Calculated properties

## BaCaTi2O6 [No. 44]
rigid-ion Morse (force field) results
remark: doubtful
incompressibility: 168 GPa

## weberite-type Y3TaO7 [No. 20]
CHGNet 0.3.0 (machine-learned potential) results
cell volume per atom: 14 A^3/atom
lab value: volume = 13.17 Å³/atom (diffraction)

## LaBN2 [No. 2], +3% biaxial strain in the (010) plane
GGA-PBE results
calculated minimum direct energy gap: 2.261 eV

## HfCrN [No. 65], +1.12% shear strain between [100] and [001]
GGA-PBEsol results
magnetic moment per atom: 0.3 μB per atom

## GeSe (germanium selenide), 2D sheet
DFT-LDA results
remark: without LO-TO splitting
top zone-centre optical mode: 236 cm-1

## matlockite-type BaFBr [No. 129]
PBE+D3(BJ) results
cell volume per atom: 26 A^3/atom
lab value: volume = 25.20 Å³/atom (diffraction)

## GeSiO4 [No. 5], +0.8% biaxial strain in the (001) plane
DFT-LDA results
remark: doubtful
mh* (harmonic average over directions): 3.247 m0

## ZrSi5N8 [No. 6]
HSE06@PBE results
calculated minimum direct energy gap: 4.156 eV

## Tl2MgZnH6 [Fm-3m], +2.4% biaxial strain in the (110) plane, other dimensions held
GGA-PBEsol results
effective mass of electrons: 0.26 m0

## omega-phase titanium
DFT-LDA results
electronic DOS in a window of about ±0.2 eV centered on the Fermi energy: 0.970 states/eV per atom
Fermi-surface average of vF: 2.466 10⁵ m/s

## 2H-aluminum nitride
MEAM (force field) results
incompressibility: 236 GPa
lab value: bulk modulus = 210 GPa (wurtzite, 300 K, adiabatic, derived from single-crystal stiffnesses)

## B-tantalum pentoxide [No. 15]
r²SCAN results
mh* (harmonic average over directions): 3.910 m0